Simulation summary

Ni2GaO4 in Fd-3m, (310) surface by r2SCAN meta-GGA → surface energy per unit area 1.48 J m-2
Li2FeInO4 in I-4m2 by HSE06 hybrid DFT → birefringence Δn (λ = 193 nm, HSE06 bands) 0.760, HSE06 refractive index at 193 nm 1.75
Pd2Cu11Zn7 in I4/mmm, (116) surface by r2SCAN meta-GGA → surface energy per unit area 1.48 J m-2
Zn₄SbTe₂I in I4̄2m, temperature: 900, bands: hse06, carriers: electrons, doping: 19 by strained cells' stresses (r2SCAN) → longitudinal modulus CL as entered in AMSET 67 GPa
KYCd2Te4 in P-3m1 by r2SCAN+rVV10 → K0 35 GPa
Li₂MgSe₂ in P3m1 by r2SCAN+rVV10 → rigidity modulus 8 GPa, Young's modulus 23 GPa
Ta₅Nb₄Ni₂₈ in C2/m, (001)-oriented surface, spin-unpolarized by r2SCAN meta-GGA → surface energy per unit area 2.75 J m-2
LaFe6Pt2InSb24 in R-3, (3-1-24) surface, no spin by r2SCAN meta-GGA → surface energy per unit area 1.04 J m-2
wurtzite beryllium selenide by r2SCAN+rVV10 → rigidity modulus 56 GPa, Young's modulus 137 GPa
AlSi₂C₄P in I4̄2m by HSE06 hybrid DFT → E_f -0.19 eV atom⁻¹
Mg₇Sn₂Bi₂ in R3̄m by r2SCAN meta-GGA → crystallographic density Dx 4.66 g cm⁻³, signed distance to the hull of all other phases (positive above) 4 meV per atom, atomization energy per atom 2.38 eV atom⁻¹
Ca₄Pd in I4/mmm by r2SCAN, from the optical spectrum → free-carrier plasma frequency ωp 3.29 eV
WRe₈C in R3m by r2SCAN meta-GGA → K0 378 GPa
Ti2GeSi3 in C2, spin-orbit: if heavy by r2SCAN meta-GGA → phonon-limited resistivity at 300 K along the most conductive direction (r2SCAN, with any spin-orbit correction) 11.43 micro-ohm cm, ρ_max/ρ_min over directions (r2SCAN, SOC-corrected where applicable) 1.13, resistivity due to phonon scattering at 77 K, calculated with Ziman's formula 1.00 micro-ohm cm, r2SCAN phonon-limited temperature coefficient of resistivity α at 300 K with any correction for spin-orbit coupling 0.410 % per K, electron transport relaxation time τtr at 300 K (Drude model, r2SCAN, incl. any SOC correction) 14.4 fs, ωp (r2SCAN + SOC correction, if any) 5.24 eV
Li₂PdSn in F4̄3m by r2SCAN meta-GGA → crystallographic density Dx 6.23 g cm⁻³, signed distance to the hull of all other phases (positive above) -29 meV per atom, atomization energy per atom 3.20 eV atom⁻¹, electronic density of states at the Fermi level N(EF) 0.33 per eV per atom
Nb₄C₃N in Pm3̄m by r2SCAN meta-GGA → rigidity modulus 202 GPa, Young's modulus 500 GPa
copper(I) selenide in P2₁/c by r2SCAN+rVV10 → V/N 16.4 Å³ per atom; vs experiment: Cu2Se (F-43m): volume = 16.60 Å³/atom (diffraction)
yttrium tungstate in P1̄, compare: structure by RPBE against the same structure relaxed again → relative energy ΔE_RPBE with respect to the trial's reported lower-energy structure -35 meV per atom
CaPdO₂ in C2/m by r2SCAN meta-GGA → K0 128 GPa
K₂GeH₂ in P1̄, (011)-oriented surface by r2SCAN meta-GGA → surface energy per unit area 0.16 J m-2
Cu2S in Pn-3m by HSE06 hybrid DFT → V/N 20.5 Å³ per atom; vs experiment: Cu2S (P43212): volume = 15.02 Å³/atom (diffraction)
ReIr in Pmma by r2SCAN meta-GGA → RMS Fermi velocity vF,rms 6.60 10⁵ m/s, ωp (E ∥ a) 6.43 eV, ωp (E ∥ b) 6.73 eV, ωp (E ∥ c) 4.58 eV
Y₂Zn₁₅Ga₂ in R3̄m by r2SCAN meta-GGA → net spin moment 0.00 μB/atom
NaTlS in Pnma by r2SCAN meta-GGA → rigidity modulus 10 GPa, Young's modulus 27 GPa
CeThO₄ in P4/mmm, temperature: 300 by Boltzmann equation in PET-OMat, on a structure that the potential relaxed and DFT didn't → directionally averaged lattice contribution to the thermal conductivity at 300 K (MLFF + BTE) 8.15 W m-1 K-1, maximum directional lattice thermal conductivity κ_lat at T = 300 K (BTE with MLIP force constants) 8.62 W m-1 K-1, MLIP-BTE phonon thermal conductivity at 300 K, minimised over all directions 7.22 W m-1 K-1, κph anisotropy ratio (max/min, 300 K, MLFF + BTE) 1.19, average isotopically pure lattice thermal conductivity at 300 K (BTE, machine-learning potential) 8.16 W m-1 K-1, average phonon broadening relative to mode frequency at 300 K from the BTE with a machine-learning force field 3.10 %
ordered MgSe₀.₇₅S₀.₂₅ in R3̄m by HSE06 hybrid DFT → n-type Fermi surface complexity factor Nv*K* from HSE06 3.1, effective mass m* of electrons along the axis of smallest mass from the HSE06 hybrid functional 0.31 m₀, maximum eigenvalue of the electron effective mass tensor at the HSE06 level 0.31 m₀, min[E_CB2(k) − E_CB1(k)] for k near the CBM (HSE06) 1.22 eV, assured n-type complexity factor calculated with the HSE06 hybrid functional 3.1, assured conduction-band density of states effective mass at the HSE06 level 0.65 m₀
Pt₉AuAs₂Se₆ in P1 by DFT (PBEsol) → rigidity modulus 46 GPa, Young's modulus 126 GPa
PbMnGeO5 in Pbam by r2SCAN+U → net spin moment 0.00 μB/atom
nickel stannate in R3c by r2SCAN+U → maximum atomic magnetic moment μ_max 1.68 μB, μ0M 0.00 T, lowest energy among non-FM spin configurations, referenced to FM -17 meV per magnetic atom
silver tantalate in R3̄c by r2SCANh → V/N 12.1 Å³ per atom; vs experiment: AgTaO3 (R3c): volume = 12.10 Å³/atom (diffraction)
HfZrN in Cmmm, (010)-oriented surface by r2SCAN meta-GGA → surface energy per unit area 2.27 J m-2
CaAl₃(NO₂)F₁₂ in Cmcm by r2SCAN+rVV10 → K0 65 GPa